Calculated properties

Compound & Symmetry & System & Theory & Remark & Ionization potential [eV] & experiment \\
\hline
rhombohedral ZrSSe & No. 160 & freestanding sheet, N = 3 layers & PBE+D2 & doubtful & 6.23 & - \\
BeCd2SSe2 & Imm2 & (010) surface, 12.3 Å film & SCAN & - & 5.68 & - \\
Ge2N2O & Cmc21 & (010) surface, 11.7 Å film & HSE06@PBE & - & 7.52 & - \\
ZnSe & - & (10$\bar{1}$0) thin film, ~10 Å thick & PBE0@PBE & - & 6.78 & - \\
WS2 & P63/mmc & sheet, 2 layers & hybrid DFT (HSE06) & - & 5.66 & WS2 (R3m): ionisation energy = 5.74 eV (film, 1 layer) \\
monoclinic ordered Sb$_2$Se$_{1.5}$Te$_{1.5}$ (0 1 0) surface & No. 12 & d$_{slab}$ = 6.2 Å & DFT (PBE) & - & 4.78 & - \\
2H-CuInO2 & P63/mmc & (11-20) surface, 8.3 Å film & DFT (PBEsol) & - & 4.62 & - \\
BiSbTe3 & P21/m & sheet, 2 layers & HSE06@PBE & - & 4.87 & - \\
BaSrF4 & P4/nmm & (100) surface, 8.4 Å film & DFT (r2SCAN) & - & 6.79 & - \\
ordered Sb$_2$S$_{1.5}$Te$_{1.5}$ & - & neutral S on the Te site (site 1 of 3) in a sheet, 20-atom supercell & HSE06@PBE & doubtful & 5.39 & - \\
tetragonal AlIn$_2$Sb$_3$ (1 0 0) surface & No. 119 & d$_{slab}$ = 6.9 Å & PBEsol+D3(BJ) & - & 4.50 & - \\
HfZrS3Se & Pm & sheet, 2 layers & PBE+D3(BJ) & - & 5.98 & - \\
trigonal Al$_2$InP$_3$ (11$\bar{2}$0) surface & No. 156 & d$_{slab}$ = 8.0 Å & PBEsol+D3(BJ) & - & 5.52 & - \\
monoclinic HfO2 & P21/c & (010) surface, 10.3 Å film & LAK & - & 3.90 & - \\
orthorhombic ordered Mg$_{0.5}$Cd$_{0.25}$Zn$_{0.25}$O (0 1 0) surface & No. 38 & d$_{slab}$ = 12.0 Å & DFT (r2SCAN) & - & 5.63 & - \\
MgZnO2 & P3m1 & (11-20) surface, 6.6 Å film & HSE06@PBE & - & 7.30 & - \\
CdSe & - & (10$\bar{1}$0) thin film, ~11 Å thick, outermost Se replaced by S & BLYP & - & 5.59 & - \\
orthorhombic ordered Ge$_{0.25}$Si$_{0.75}$ (1 1 0) surface & No. 51 & 4.1 Å layer with hydrogen surface passivation & optB88-vdW & - & 5.94 & - \\
MgCdAsCl & P3m1 & (11-20) surface, 8.8 Å film & PBEsol+D3 & doubtful: the cells may differ in a second way, such as a distortion that only some of them made, so their differences needn't come from the stated change & 5.37 & - \\
SrCdF4 & R-3m & (11-20) surface, 7.9 Å film & DFT (PBEsol) & - & 6.71 & - \\
orthorhombic LaSO (1 1 0) surface & No. 64 & d$_{slab}$ = 10.9 Å & revPBE & - & 3.35 & - \\
orthorhombic ordered Ga$_{0.5}$Al$_{0.5}$P (0 1 0) surface & No. 26 & d$_{slab}$ = 13.3 Å & PW91 & - & 5.48 & - \\
tetragonal ZrO$_2$ (1 0 0) surface & No. 137 & d$_{slab}$ = 7.2 Å & HSEsol & - & 6.98 & - \\
α-CsCl (1 1 0) surface & No. 221 & d$_{slab}$ = 11.5 Å & HSE06@PBE & - & 6.43 & CsCl (Pm-3m): ionisation energy = 7.71 eV (photoelectric threshold) \\
ZnGa2S4 & - & (101) film, about 9 Å thick (on the ordered crystal's own axes) & HSE06@PBE & - & 7.05 & - \\
monoclinic BiSb$_3$Te$_6$ & No. 8 & freestanding sheet, 1 ML & PBE+D3(BJ) & - & 4.30 & - \\
tetragonal AlGa$_2$Sb$_3$ (1 0 0) surface & No. 119 & d$_{slab}$ = 8.8 Å & DFT (r2SCAN) & - & 4.88 & - \\
MgGeN2 & P3m1 & (11-20) surface, 6.4 Å film & revPBE+D3(BJ) & - & 4.70 & - \\
wurtzite GaP & P63mc & (11-20) surface, 3.9 Å film & PBEsol+D3(BJ) & - & 5.86 & GaP (F-43m): ionisation energy = 6 eV (approximate) \\
monoclinic ordered LiGa$_{0.5}$Al$_{0.5}$O$_2$ (0 1 0) surface & No. 12 & d$_{slab}$ = 5.7 Å & HSE06@PBE & - & 7.45 & - \\
In2AlP2Sb & Imm2 & (010) surface, 10.6 Å film & PBE0@PBE & - & 5.32 & - \\
wurtzite ZnTe (11$\bar{2}$0) surface & No. 186 & d$_{slab}$ = 8.7 Å & PBE+D3 & - & 5.32 & ZnTe (phase not stated): ionisation energy = 5.76 eV (photothreshold) \\